First-principles data

monoclinic B₄C (tetraboron carbide) (Cm, monoclinic)
functional: PBE+D3
bulk modulus: 243 GPa
measured: B4C (R-3m): bulk modulus 241 GPa (polycrystal, 295 K, ultrasonic pulse-echo overlap)

alpha-Cr₂Zr
functional: vdW-DF-cx
bulk modulus: 192 GPa
measured: bulk modulus 162 GPa (C15)

NaMnF3 (Pnma)
functional: optB88-vdW
bulk modulus: 66 GPa

caesium silver bismuth chloride double perovskite
functional: r2SCAN+D4
bulk modulus: 30 GPa

tetragonal PbBrF (lead bromofluoride) (P4/nmm, tetragonal)
functional: BEEF-vdW
bulk modulus: 18 GPa

Ta2AlC MAX phase (P63/mmc)
functional: vdW-DF2
bulk modulus: 176 GPa
measured: bulk modulus 251 GPa (by compression in a diamond-anvil cell)

wolframite-type magnesium tungsten oxide
functional: BLYP
bulk modulus: 125 GPa
measured: bulk modulus 144 GPa (single crystal, high-pressure single-crystal diffraction of Macavei and Schulz)

spinel zinc chromite
functional: r2SCAN+D3
bulk modulus: 204 GPa
measured: bulk modulus 183.1 GPa (spinel)

L12 Cu3Au (Pm-3m)
functional: GGA-PBEsol
bulk modulus: 171 GPa
measured: bulk modulus 152 GPa

lithium strontium aluminum fluoride (LiSAF)
functional: GGA-PBE
bulk modulus: 58 GPa

orthorhombic cesium lead tribromide (Pnma, orthorhombic)
functional: B3LYP
bulk modulus: 17 GPa
measured: bulk modulus 17.5 GPa (orthorhombic perovskite, 300 K, high-pressure synchrotron powder XRD)

FeCr2O4 (Fd-3m)
functional: r2SCAN+U, Reuss's bound at 300 K
bulk modulus: 187 GPa
measured: bulk modulus 203.3 GPa (chromite, spinel, single crystal, 298 K, adiabatic)

hexagonal Be₃Al₂Si₆O₁₈ (beryllium aluminium silicate) (P6/mcc, hexagonal)
functional: LAK
bulk modulus: 189 GPa
measured: bulk modulus 176 GPa (beryl, single crystal, 298 K, adiabatic)

eitelite Na₂MgC₂O₆
functional: revPBE+D3
bulk modulus: 68 GPa
measured: bulk modulus 71.1 GPa (single crystal, synchrotron single-crystal XRD in a diamond-anvil cell to 13.7 GPa)

sinoite (disilicon dinitride oxide)
functional: HSEsol
bulk modulus: 141 GPa

monoclinic InNbO₄ (indium orthoniobate) (P2/c, monoclinic)
functional: SCAN
bulk modulus: 180 GPa
measured: bulk modulus 179 GPa (wolframite)

orthorhombic Fe₄O₅ (Cmcm, orthorhombic)
functional: revPBE
bulk modulus: 163 GPa
measured: bulk modulus 188 GPa (high-pressure Fe4O5, powder, 300 K, synchrotron XRD in diamond-anvil cell)

B1 rubidium fluoride
functional: r2SCAN+D3
bulk modulus: 32 GPa
measured: bulk modulus 30.1 GPa (4.2 K)

cubic europium titanium oxide
functional: B3LYP
bulk modulus: 186 GPa
measured: bulk modulus 180.9 GPa (cubic perovskite, powder, 300 K, high-pressure x-ray diffraction)

Ca4LaO(BO3)3 (Cm)
functional: rVV10
bulk modulus: 100 GPa

fcc Ca (Fm-3m)
functional: PET-OMAD, Reuss's bound at 300 K, on a structure that the potential relaxed and DFT didn't
bulk modulus: 17 GPa
measured: bulk modulus 17.5 GPa (298 K)

rutile ZnF2 (P42/mnm)
functional: GGA-PBE
bulk modulus: 96 GPa
measured: bulk modulus 105.2 GPa (adiabatic)

orthorhombic Ga₄Bi₂O₉ (Pbam, orthorhombic)
functional: revPBE
bulk modulus: 80 GPa
measured: bulk modulus 102 GPa (synchrotron powder XRD in diamond anvil cell)

cyanospinel mercuric potassium cyanide
functional: SCAN
bulk modulus: 18 GPa

hcp thulium (P6₃/mmc, hexagonal)
functional: optB86b-vdW
bulk modulus: 48 GPa
measured: bulk modulus 44.5 GPa (hcp, 300 K, adiabatic)

gray arsenic
functional: PBE+D3, Reuss's bound, as under hydrostatic pressure
bulk modulus: 50 GPa
measured: bulk modulus 63.1 GPa (298 K)

bixbyite indium sesquioxide (Ia3̄, cubic)
functional: BLYP
bulk modulus: 131 GPa
measured: bulk modulus 192.7 GPa (cubic bixbyite, single crystal)

rocksalt rubidium chloride (Fm3̄m, cubic)
functional: PET-OMat, Reuss's bound at 300 K, on a structure that the potential relaxed and DFT didn't
bulk modulus: 12 GPa
measured: bulk modulus 15.6 GPa (NaCl structure, 298 K, adiabatic)

orthorhombic perovskite scandium orthoaluminate
functional: AM05
bulk modulus: 216 GPa
measured: bulk modulus 218 GPa (orthorhombic perovskite, 298 K)

CaCu5-type lanthanum pentanickel (P6/mmm, hexagonal)
functional: r2SCAN, Reuss's bound at 300 K
bulk modulus: 139 GPa
measured: bulk modulus 127 GPa (hexagonal)

3C-carborundum (F4̄3m, cubic)
functional: PET-MAD, Reuss's bound at 300 K, on a structure that the potential relaxed and DFT didn't
bulk modulus: 199 GPa
measured: bulk modulus 224 GPa (β (cubic))

Cs (Im-3m)
functional: r²SCAN
bulk modulus: 2 GPa
measured: bulk modulus 2 GPa (300 K)